Simulation summary

Hf2NbCN2 (I4mm)
functional: DFT-HSE06
remark: doubtful: it includes the strain energy of another functional's geometry
ΔH_f: -1.34 eV/atom

Ti5Pd (Cmmm)
functional: r2SCAN+SOC
ΔH_f: -0.18 eV/atom

rhombohedral perovskite LaCoO3
functional: DFT-HSE06
ΔH_f: -2.47 eV/atom
observed: formation enthalpy -1232 kJ/mol (powder, 298.15 K, acid solution calorimetry)

LiNa2CuO2 (I4/mmm)
functional: AM05
ΔH_f: -1.17 eV/atom

TaPdRhAl (I4/mmm)
functional: DFT-r2SCAN
ΔH_f: -0.73 eV/atom

ScOI (C2/m)
functional: r2SCAN+D3(BJ)
ΔH_f: -2.96 eV/atom

MgGa2O4 (Cmcm)
functional: rVV10
remark: doubtful: it includes the strain energy of another functional's geometry
ΔH_f: -2.17 eV/atom

RbLiI2 (Cmcm)
functional: MACE-MPA-0 (machine-learned potential)
ΔH_f: -1.49 eV/atom

Ga2TaSbO8 (Cmmm)
functional: DFT-r2SCAN
ΔH_f: -2.20 eV/atom

Hf4BN3 (Pm-3m)
functional: r2SCAN+SOC
ΔH_f: -1.66 eV/atom

Pd4CuGaP (P4/mmm)
functional: DFT-PBEsol
ΔH_f: -0.51 eV/atom

PtSi (P4/nmm)
functional: DFT-PBEsol
ΔH_f: -0.69 eV/atom
observed: PtSi (Pnma): formation enthalpy -120 kJ/mol (298.15 K)

VPdSi2 (P4/mmm)
functional: DFT-HSE06
remark: doubtful: it includes the strain energy of another functional's geometry
ΔH_f: -0.33 eV/atom

BiAsTe3 (P21/m)
functional: DFT-PBEsol
ΔH_f: -0.07 eV/atom

ScTiAl4 (F-43m)
functional: RPA@r2SCAN
ΔH_f: -0.42 eV/atom

MgHg2Te3 (I-4m2)
functional: DFT-PBEsol
ΔH_f: -0.36 eV/atom

P2Te3 (C2/m)
functional: PET-MAD-S 1.6+D3(BJ) (machine-learned potential)
ΔH_f: 0.12 eV/atom

Be4Te3O (P-43m)
functional: DFT-PBEsol
ΔH_f: -0.58 eV/atom

LaIrPt (Imma)
functional: DFT-r2SCAN
ΔH_f: -0.96 eV/atom

In2Ga2AlAs5 (I-4m2)
functional: r2SCAN+D4
remark: doubtful: it includes the strain energy of another functional's geometry
ΔH_f: -0.43 eV/atom

ZrSnC2 (P3m1)
functional: DFT-PBEsol
ΔH_f: 0.30 eV/atom

Cs3Cl2I (P-3m1)
functional: SevenNet-0 (machine-learned potential)
ΔH_f: -1.91 eV/atom

CuAu2AsSe4 (I-42m)
functional: r2SCAN+SOC
ΔH_f: 0.01 eV/atom

Sc2AlInO6 (P21/c)
functional: WC
remark: doubtful: it includes the strain energy of another functional's geometry
ΔH_f: -3.07 eV/atom